DFT results

the Mo-Al compound Mo2Al in Fmmm, orthorhombic was studied in r2SCAN+SOC, where its average DOS within approximately ±0.2 eV of the Fermi level equals 0.589 states/eV per atom and its average band velocity magnitude at E_F equals 5.648 10⁵ m/s. Within r²SCAN, Al2Ca3GaLa3Si3 in C2, monoclinic is found to have a ρ of 3.875 g/cm3, a mean distance to the closest neighbouring atom of 2.866 Å, a lattice constant a of 9.417 Å, a unit-cell parameter b of 11.28 Å, a lattice parameter c of 6.160 Å and an angle between the a and c axes of the conventional cell of 102.7 °. Within TASK, GeK2Na2O4 in C2/m, monoclinic (remark: doubtful) is found to have a directionally averaged hole effective mass (harmonic mean) of 3.080 m_e. In the lab, unstrained Ag0.25Zn0.75 (alloy, P63/mmc) shows a band gap of 0 eV (a metal, no gap). Within HSE06, Zn3Ag in P-6m2 (on the lattice of Au3Ag) is found to have a calculated E_gap of 0.00 eV. In the lab, CsGaS2 (C2/c) shows a volume of 30.83 Å³/atom (diffraction). Within GGA-PBEsol, CsGaS2 in R-3m is found to have a volume of 23.2 A^3/atom. Ti3MgN2 in P63/mmc was studied in PET-MAD-S 1.6 (machine-learned potential), where its minimum optical phonon frequency ω_min at the Γ point (imaginary modes negative) equals 50.08 cm⁻¹. Within r²SCAN, rock-salt TiN in Fm-3m (+2% biaxial strain in the (111) plane, other dimensions held) (remark: without LO-TO splitting) is found to have a highest optical phonon frequency at Γ of 485 cm⁻¹. Within r2SCAN+D3(BJ), montroydite (HgO) in Pnma (+3.38% shear strain between [100] and [001]) (remark: without LO-TO splitting) is found to have a highest optical phonon frequency at Γ of 593 cm⁻¹. the Sr-La-Zn-Ga compound SrLaZn2Ga2 in P-3m1, trigonal was studied in r²SCAN, where its average DOS within approximately ±0.2 eV of the Fermi level equals 0.459 states/eV per atom, its free-carrier plasma energy averaged over all directions equals 3.496 eV, its intraband plasma frequency ω_p (E ∥ ab) equals 3.487 eV, its c-axis unscreened plasma energy equals 3.514 eV, its direction-averaged ρλ equals 20.44 10⁻¹⁶ Ω m² and its basal-plane resistivity scaling figure of merit (ρ_0λ) equals 21.29 10⁻¹⁶ Ω m². the Ru-Cu compound Ru5Cu in P-62m, hexagonal was studied in GGA-PBEsol, where its minimum optical phonon frequency ω_min at the Γ point (imaginary modes negative) equals 162.3 cm⁻¹, its phonon resistivity ρ_ph perpendicular to c at T = 300 K equals 26.84 μΩ·cm, its phonon-limited resistivity along the c axis at 300 K equals 21.34 μΩ·cm, its dimensionless electron–phonon coupling λ_el-ph equals 0.411 and its average distance an electron travels between collisions at 300 K equals 4.552 nm. In experiments on PtAl (cubic chiral B20 (FeSi type), P213), the resistivity is 51 μΩ cm (single crystal, 300 K, electrical transport). Within r²SCAN, the Pt-Al compound PtAl in P3m1, trigonal is found to have a phonon resistivity ρ_ph perpendicular to c at T = 300 K of 16.32 μΩ·cm, a phonon-limited resistivity along the c axis at 300 K of 23.19 μΩ·cm, a dimensionless electron–phonon coupling λ_el-ph of 0.411 and an average distance an electron travels between collisions at 300 K of 9.544 nm. Within optB88-vdW, scandium rhodium sulfide (ScRhS) in F-43m, cubic is found to have a minimum optical phonon frequency ω_min at the Γ point (imaginary modes negative) of 183.3 cm⁻¹. Within SCAN, the Ba-Au-Al compound BaAu2Al3 in P6/mmm, hexagonal is found to have an average DOS within approximately ±0.2 eV of the Fermi level of 0.365 states/eV per atom. Within GGA-PBEsol, Na2Cu2ZrTe4 in C2/m is found to have a formation enthalpy of -0.63 eV atom⁻¹. the Zr-Cu-Pd-Au compound ZrCuPdAu in Pmmm, orthorhombic was studied in MACE-MPA-0 (machine-learned potential) (remark: doubtful: it relaxed to a cell whose proportions differ from the given one's by over 8%), where its formation enthalpy equals -0.29 eV atom⁻¹. the Sr-Ir-Rh compound SrIrRh in Imma, orthorhombic was studied in HSE06, where its minimum optical phonon frequency ω_min at the Γ point (imaginary modes negative) equals 40.95 cm⁻¹. Within GGA-PBEsol, Ta2VSi6 in C222 (remark: without LO-TO splitting) is found to have a highest optical phonon frequency at Γ of 431 cm⁻¹. Within MS-PBEl, Ta2Li in P21/m (at 5 GPa) is found to have an average DOS within approximately ±0.2 eV of the Fermi level of 0.920 states/eV per atom. Within GGA-PBEsol, the Be-Au compound Be2Au in Fd-3m, cubic is found to have a volume of 10.8 A^3/atom. Within GGA-PBEsol, Al4N3P in P-43m, cubic (+1.5% biaxial strain in the (001) plane) is found to have a volume of 12.8 A^3/atom. Within revPBE0, lithium hafnium rhodium germanide (LiHfRhGe) in F-43m, cubic is found to have a volume of 14.8 A^3/atom. As measured, unstrained MgO3Si (enstatite, Pbca) has a band gap of 8.8 eV (300 K, normal-incidence specular reflectance). MgO3Si in Ibam, orthorhombic (+2.25% shear strain between [001] and [010]) was studied in evGW0@r2SCAN, where its calculated E_gap equals 7.59 eV. MoReS3Te in P3m1, trigonal was studied in HSE06+D3(BJ), where its elastic tensor component C33 equals 89.49 GPa, its elastic tensor component C44 equals 26.71 GPa and its isotropic Poisson ratio (VRH) equals 0.225. Within r²SCAN, CuGa2LiS2Se2 in C2, monoclinic is found to have an electron band mass of 0.20 m_e.